stannite-type SnCdCu2Te4 by r²SCAN → lattice constant a 6.253 Å, lattice constant c 12.38 Å; vs experiment: a = 6.198, c = 12.256 Å (stannite, 300 K)
Ga3Cs2(101) (I4/mmm, no. 139), d_slab = 11.6 Å by HSE (remark: doubtful) → work function 1.34 eV
InNa4Br5(110) (I4/m, no. 87), d_slab = 13.5 Å by r²SCAN → surface energy 0.26 J/m2
AlInBSb3(010) (Imm2, no. 44), d_slab = 8.3 Å by r2SCAN+D3(BJ) → surface energy 0.63 J/m2
Au2InSb (Pm, no. 6), neutral antisite In on the Au sublattice (next to 2 Au, 2 In and 4 Sb), 32 atoms per supercell, pure elements as reference by PET-MAD-S 1.6 (machine-learned potential) (remark: doubtful: it relaxed to a cell whose proportions differ from the given one's by over 8%) → defect formation energy 0.23 eV
cubic Y2O3 (Ia-3), Pd substituting for Y (site 1 of 2), 1 in 16 by HSE (remark: doubtful) → calculated widest gap near the Fermi level 2.536 eV; vs experiment: undoped Y2O3 (cubic, Ia-3): band gap = 5.6 eV
RhGa8Se7 (C2/m, no. 12), dopants on nearby sites by WC (remark: doubtful: it includes the strain energy of another functional's geometry) → interaction energy of the pair (negative for attraction) -1.467 eV
La2NiO4 (Cmce), Sc substituting for La, 25% Sc by HSE → calculated widest gap near the Fermi level 3.298 eV, calculated gap between filled and empty levels 3.298 eV, net spin moment of the cell 4 μB, largest spin moment on one atom 1.729 μB; vs experiment: undoped La2NiO4 (Cmce): band gap = 4.0 eV (charge-transfer gap from optical and X-ray absorption spectra)
RuNiLaGe2(100) (I-4m2, no. 119), d_slab = 6.1 Å by r2SCAN+rVV10 → calculated band gap 0.00 eV
WTaSi4(110) (P4/mmm, no. 123), d_slab = 11.4 Å by MS0 → work function 4.17 eV
Ir5Cr(010) (Cmmm, no. 65), d_slab = 5.7 Å by PBEsol+DMFT → largest lasting moment of a d shell in the paramagnet 0.677 μB, largest instantaneous moment of a d shell 2.099 μB, mass enhancement of the quasiparticles 1.203
Sc4BBi2(001) (I4/mmm, no. 139), d_slab = 7.5 Å by HISS+SOC (remark: doubtful: it includes the strain energy of another functional's geometry) → surface energy 0.56 J/m2
RhIr2VY2 (C2/m, no. 12) by r²SCAN → mean distance from Ir to its 12 nearest neighbours 2.898 Å, mean distance from Rh to its 12 nearest neighbours 2.899 Å
Pd3Co4(110) (Immm, no. 71), d_slab = 10.5 Å by GGA-PBEsol → work function 5.10 eV
CoIrTi4(101) (P4/mmm, no. 123), d_slab = 11.5 Å by r2SCAN+rVV10 → work function 3.28 eV
CaCu2AsSb (P3m1) by HSE → calculated band gap 0.00 eV
BiAsSe3 (R3m, no. 160), 2D sheet, 1 layer thick by optB88-vdW → energy of formation -0.16 eV/atom
CdAg2SiSeTe3(010) (Cm, no. 8), d_slab = 4.4 Å by GW (G0W0 from r2SCAN) → calculated smallest direct gap 3.767 eV
WNbO4(110) (I4_1md, no. 109), d_slab = 4.9 Å by r²SCAN → mean distance to the nearest neighbour 1.919 Å, distance between the film's outermost nuclei 4.283 Å, shortest distance between two atoms 1.856 Å
Nb5SrO8 (P4/m, no. 83), Zr replacing Nb (4-fold site), sublattice concentration 1/10 by r²SCAN → substitution energy 0.14 eV
KCsS (Pnma, no. 62) by r²SCAN → onset of strong absorption (10 per μm) 3.910 eV, reflectance at 589 nm 11.49 %, refractive index at 589 nm 2.026, extinction coefficient at 589 nm 0.000, refractive index at 193 nm 1.528, extinction coefficient at 193 nm 1.120
AcBr2I(001) (Cmcm, no. 63), d_slab = 9.5 Å by TASK → ionization energy 7.08 eV
Al2NiRu2(110) (I4mm, no. 107), d_slab = 4.2 Å by r²SCAN → surface energy 2.19 J/m2
In5N3As2 (R-3m, no. 166) by r²SCAN → density of states within about 0.4 eV of the Fermi level 0.242 states/eV per atom